At the HSE06 level, NbRb2CsSe3Te (No. 8) (+1% [010] uniaxial strain) shows a lattice parameter along the a axis of 9.095 Å, a lattice parameter b of 10.98 Å, a c of 7.771 Å, a theoretical density of 3.861 g/cc, an average nearest-neighbor distance ⟨dNN⟩ of 2.831 Å and a minimum distance from Rb to its nearest neighbors of 3.404 Å.
According to PET-MAD-S 1.6 (machine-learned potential), BaAl (Cmcm) has an atomic volume of 37.7 A^3/atom.
According to HSE06, V6AlSn (Pm-3) (remark: doubtful: it includes the strain energy of another functional's geometry) has a heat of formation of -0.13 eV/atom.
At the r2SCAN+D3(BJ) level, CuBC4N4 (No. 215) (-2.4% equibiaxial strain in (111)) shows a static dielectric constant κ of 3.4.
According to HSE06, Zn5SSe4 (No. 160) (+1.2% equibiaxial strain in (11-20)) has a calculated band gap of 2.39 eV. When ZnS0.2Se0.8 (P63mc) is measured, the band gap is 2.84 eV (nanostructure, UV-vis absorption edge).
According to HSE06, GaIn2AsPSb (No. 1) has an energy relative to the composition-weighted average of In2GaAs2Sb and In2GaP2Sb in their Cm forms of -4.410 meV atom⁻¹.
According to PET-OMAD-S (machine-learned potential), PdCuAl2 (Fm-3m) has a compression modulus of 137 GPa.
At the HSE06 level, ZnMgTe2 (No. 115) (+1.2% [001] uniaxial strain) shows a calculated minimum direct band gap of 2.471 eV.